First-principles data

| Formula | Space group | System | Functional | Remark | Result | expt. |
|---|---|---|---|---|---|---|
| In₂SnS | I-42d | +4.5% biaxial strain in the (001) plane | r2SCAN | - | strain normal to the (001) plane -5.311 % | - |
| 1T-WSe2 | P-3m1 | - | r²SCAN+D3(BJ) | - | volume 20.6 Å³/atom | WSe2 (P63/mmc): volume = 20.15 Å³/atom (diffraction) |
| Ti₄MoWNi₂ | P4/mmm | - | PBEsol | - | elastic constant C33 284.8 GPa; elastic constant C44 55.87 GPa; Poisson's ratio (Hill average) 0.354; longitudinal speed of sound in a polycrystal 5.501 km/s; transverse speed of sound in a polycrystal 2.615 km/s; elastic Debye temperature 360.7 K | - |
| Li₂Ba₇Pb₂P₁₂O₄₀ | P-1 | - | MACE-MPA-0 (machine-learned potential) | - | formation energy -2.70 eV/atom | - |
| AgNaVF₆ | F-43m | - | PBEsol | - | formation energy -2.40 eV/atom | - |
| SiF₄ | I-43m | - | HSE06+D3 | - | Poisson's ratio (Hill average) 0.306 | - |
| PtPdGeSi | Pm | +1% uniaxial strain along [001] | r2SCAN | - | volume 15.7 Å³/atom | - |
| Ti₂Co | I4/mmm | -1.2% uniaxial strain along [110] | PET-OMat-S (machine-learned potential) | - | volume 14.2 Å³/atom | unstrained Ti2Co (Fd-3m): volume = 12.70 Å³/atom (diffraction) |
| W₂TiS₂Se₄ | P3m1 | - | rev-vdW-DF2 | - | volume 20.5 Å³/atom | - |
| CaInI₃ | R3m | - | LDA | - | mean electron effective mass 0.72 m_e | - |
| TiNb₃S₈ | P-3m1 | - | r²SCAN+D3(BJ) | - | volume 19.2 Å³/atom | - |
| Ag2CdPbS3Te | Cm | - | PBEsol | - | lattice constant a 8.520 Å; lattice constant b 8.292 Å; lattice constant c 7.322 Å; density 5.953 g/cm³; mean distance to the nearest neighbour 2.534 Å; β of the conventional cell 125.0 ° | - |
| C6NH6Br3 | P21/m | -1% biaxial strain in the (001) plane | rev-vdW-DF2 | - | volume 13.7 Å³/atom | unstrained C6NH6Br3 (P21/m): volume = 14.00 Å³/atom (133 K, diffraction) |
| BaCuAlF6 | P312 | at 1.5 GPa | DSH | - | computed band gap 7.51 eV | - |
| LaIrRhPt₃ | Imma | - | PBEsol | - | volume 17.8 Å³/atom | - |
| Ta₂MnPt₉ | P4/mmm | - | HISS | - | density of states within about 0.4 eV of the Fermi level 0.151 states/eV per atom; spin polarisation near the Fermi level 0.41 %; largest spin moment on one atom 4.592 μB | - |
| L1₁-ordered PtCu | - | -0.8% biaxial strain in the (10-10) plane | LDA | - | volume 13.0 Å³/atom | - |
| Sn₂InN | R3m | - | HSE06 | - | density of states within about 0.2 eV of the Fermi level 0.313 states/eV per atom; mean Fermi velocity 9.537 10⁵ m/s | - |
| Sr₄Ag₃Sn | Pmm2 | +2% biaxial strain in the (001) plane | r2SCAN | - | volume 33.4 Å³/atom | - |
| TiMnFe4 | F-43m | +1.12% shear strain between [001] and [110] | AM05 | - | density of states within about 0.2 eV of the Fermi level 0.860 states/eV per atom; spin polarisation near the Fermi level 17.73 %; largest spin moment on one atom 3.176 μB | - |
| VRu₃ | Pm-3m | - | r2SCAN | - | computed band gap 0.00 eV | - |
| V₂GaC MAX phase | - | -0.5% uniaxial strain along [1-100] | HSE06 | - | computed band gap 0.00 eV | - |
| Ag₇Ga | Pmmm | - | PET-OMAD-S (machine-learned potential) | - | bulk modulus 109 GPa | - |
| AsInS₂ | R3m | - | PBEsol | doubtful | static dielectric constant 153.2 | - |